Hf2MgN (space group Cmcm) | DFT-PBEsol | calculated energy band gap 0.00 eV
YAl2Si2 (space group C2/m) | hybrid DFT (HSE06) | calculated energy band gap 0.00 eV; vs expt.: YAl2Si2 (CaAl2Si2 type, P-3m1): band gap = 0 eV (a metal, no gap)
Ag2LaSi2 (space group P4/mmm) | DFT (LDA) | cell volume per atom 18.7 Å³ per atom; vs expt.: Ag2LaSi2 (I4/mmm): volume = 19.63 Å³/atom (diffraction)
TiNbRu4Al2 (space group P4/mmm) | DFT-PBEsol | formation enthalpy -0.70 eV per atom
ordered Si0.125Ge0.875 (space group P-4m2), uniaxial strain ∥ [110]: -3%, transverse dimensions constant | Tersoff (force field) (remark: without LO-TO splitting) | highest optical phonon frequency at Γ 445 cm-1
ordered Ga0.625Al0.375Te0.125Se0.875 (space group P3m1), (0001) biaxial strain, ε = -0.75% | rVV10 | lowest zone-center optical phonon frequency (negative if imaginary) 12.42 cm-1
HfPtS4 (space group P-3m1), -2% biaxial strain in the (0001) plane | optB88-vdW (remark: without LO-TO splitting) | highest optical phonon frequency at Γ 341 cm-1
ScZnGaGe (space group Pmmm) | DFT (LDA) | DOS near EF (about ±0.2 eV) 0.396 states/eV per atom | Fermi velocity averaged over the Fermi surface 6.640 10⁵ m/s
Pd (palladium) (space group Fm-3m), +0.8% uniaxial strain parallel to [111] | rSCAN | cell volume per atom 15.0 Å³ per atom; vs expt.: unstrained Pd (Fm-3m): volume = 14.71 Å³/atom (diffraction)
CsMg2GaSe4 (space group I-42m) | DFT (r2SCAN) | lowest zone-center optical phonon frequency (negative if imaginary) 48.01 cm-1 | ⟨ε∞⟩ 4.932 | mean long-wavelength refractive index 2.221
Ti3InN (space group Pm-3m), -1% biaxial strain in the (001) plane | DFT-PBEsol | lowest zone-center optical phonon frequency (negative if imaginary) 168.0 cm-1
Ni3S (space group Cmcm) | hybrid DFT (HSE06) | DOS near EF (about ±0.2 eV) 0.304 states/eV per atom